{"formula": "Sn5S8Se2", "sg": "P-3m1", "case": "P-3m1 order with 20% unlike pairs", "xc": "PBE+D3(BJ)", "mean atomic volume [Å^3/atom]": 23}
{"formula": "tetragonal TlInTe2", "sg": "I4/mcm", "measured": "volume = 32.28 Å³/atom (diffraction)", "xc": "PET-OMAD-S (machine-learned potential)", "mean atomic volume [Å^3/atom]": 32}
{"formula": "monoclinic Nb2TiHf3N6", "sg": "C2/m", "case": "-1.5% uniaxial strain along [001]", "xc": "PET-OMat-S (machine-learned potential)", "mean atomic volume [Å^3/atom]": 11}
{"formula": "orthorhombic MoW", "sg": "Cmme", "case": "-1.6% biaxial strain in the (001) plane", "xc": "SevenNet-0 (machine-learned potential)", "mean atomic volume [Å^3/atom]": 16}
{"formula": "hexagonal ZrN", "sg": "P6_3/mmc", "case": "-0.5% biaxial strain in the (11-20) plane", "measured": "unstrained ZrN (Fm-3m): volume = 11.99 Å³/atom (diffraction)", "xc": "SCAN", "mean atomic volume [Å^3/atom]": 12}
{"formula": "Co3Al2C", "sg": "P4332", "xc": "PBE", "mean atomic volume [Å^3/atom]": 10}
{"formula": "InBSb2", "sg": "R3m", "xc": "r²SCAN", "mean atomic volume [Å^3/atom]": 26}
{"formula": "rhombohedral Ru4Ge3C", "sg": "R3", "xc": "PBE", "mean atomic volume [Å^3/atom]": 14}
{"formula": "orthorhombic FeSb2S4", "sg": "Pnma", "measured": "volume = 21.77 Å³/atom (diffraction)", "xc": "PET-MAD-S 1.6 (machine-learned potential)", "mean atomic volume [Å^3/atom]": 20}
{"formula": "h-BN-type MgO", "measured": "MgO (Fm-3m): volume = 9.35 Å³/atom (300 K, diffraction)", "xc": "PBE", "mean atomic volume [Å^3/atom]": 11}
{"formula": "monoclinic HfSi2N4", "sg": "Cc", "xc": "SevenNet-l3i5 (machine-learned potential)", "mean atomic volume [Å^3/atom]": 11}
{"formula": "monoclinic NbTa2CN2", "sg": "Pm", "xc": "PET-OMat-S (machine-learned potential)", "mean atomic volume [Å^3/atom]": 12}
{"formula": "Pb3O4", "sg": "P42/mbc", "case": "-1% uniaxial strain along [100]", "measured": "unstrained Pb3O4 (P42/mbc): volume = 18.20 Å³/atom (293 K, diffraction)", "xc": "PBEsol", "mean atomic volume [Å^3/atom]": 19}
{"formula": "rhombohedral GaIn3PAs3", "sg": "R3m", "case": "-1.5% uniaxial strain along [11-20]", "xc": "PW91", "mean atomic volume [Å^3/atom]": 28}
{"formula": "orthorhombic BiSbO4", "sg": "Cmmm", "measured": "BiSbO4 (C2/c): volume = 12.86 Å³/atom (293 K, diffraction)", "xc": "MACE-MPA-0 (machine-learned potential)", "mean atomic volume [Å^3/atom]": 15}
{"formula": "monoclinic AsTaBr8", "sg": "P2/m", "xc": "PET-OMat-S+D3(BJ) (machine-learned potential)", "mean atomic volume [Å^3/atom]": 30}
{"formula": "cubic SnHfSrBaO6", "sg": "F-43m", "case": "+0.75% uniaxial strain along [110]", "xc": "PBEsol", "mean atomic volume [Å^3/atom]": 14}
{"formula": "Ba2AuSbSe4", "sg": "Pmmm", "xc": "PET-OMAD-S (machine-learned potential)", "mean atomic volume [Å^3/atom]": 30}
{"formula": "monoclinic Nb2ZrNiO8", "sg": "P2", "xc": "PBE+U", "mean atomic volume [Å^3/atom]": 12}
{"formula": "orthorhombic Ni2CoFe", "sg": "Pmm2", "case": "-2.4% biaxial strain in the (100) plane", "xc": "MEAM (force field)", "mean atomic volume [Å^3/atom]": 11}
{"formula": "hydrophilite (CaCl2)", "measured": "volume = 28.09 Å³/atom (diffraction)", "xc": "PBEsol", "mean atomic volume [Å^3/atom]": 27}
{"formula": "hexagonal MgCdPF", "sg": "P-6m2", "xc": "LDA", "mean atomic volume [Å^3/atom]": 20}
{"formula": "orthorhombic Fe4ErRbAs4", "sg": "Cmmm", "xc": "PBE", "mean atomic volume [Å^3/atom]": 18}
{"formula": "PtSn4-type Sn4Ir", "measured": "Sn4Ir (I41/acd): volume = 22.66 Å³/atom (diffraction)", "xc": "MACE-MPA-0 (machine-learned potential)", "mean atomic volume [Å^3/atom]": 24}